CuAu-ordered GaInSb2 (P-4m2, no. 115) was studied in r2SCAN meta-GGA, where its volume equals 32.0 Å^3/atom.
CdI2-type Se2Sn was studied in PBEsol+D3, where its volume equals 25.4 Å^3/atom. Experimentally, it has a volume of 25.73 Å³/atom (diffraction).
AsBi (C2/m, no. 12) was studied in DFT (PBE), where its volume equals 29.4 Å^3/atom.
KP3SiSn2 (Pmc21, no. 26) was studied in DFT (PBE), where its volume equals 27.3 Å^3/atom.
AlB2Ga3P6 (Pm, no. 6) was studied in DFT (PBE), where its volume equals 17.5 Å^3/atom.
Within PET-OMAD-S+D3(BJ) (machine-learned potential), CaHBr (P4/nmm) is found to have a volume of 17.5 Å^3/atom. As measured, it has a volume of 19.62 Å³/atom (diffraction).
Sr4Hf3ZrO12 (P4/m) was studied in SevenNet-0 (machine-learned potential), where its volume equals 14.0 Å^3/atom.
Within PET-MAD-S 1.6 (machine-learned potential), B2 AlRu (Pm-3m) is found to have a volume of 13.2 Å^3/atom. When it is measured, the volume is 13.39 Å³/atom (diffraction).
Si5Sn (P3m1, no. 156) was studied in MACE-MPA-0 (machine-learned potential), where its volume equals 22.8 Å^3/atom.
Nb (Im-3m) was studied in DFT-LDA, where its volume equals 17.1 Å^3/atom. In the lab, it shows a volume of 18.56 Å³/atom (diffraction).
InSb-I was studied in r2SCAN meta-GGA, where its volume equals 35.2 Å^3/atom. Experiment gives it a volume of 33.98 Å³/atom (diffraction).
C11b NbSi2 (I4/mmm) was studied in DFT-LDA, where its volume equals 14.3 Å^3/atom. When NbSi2 (P6222) is measured, the volume is 14.60 Å³/atom (diffraction).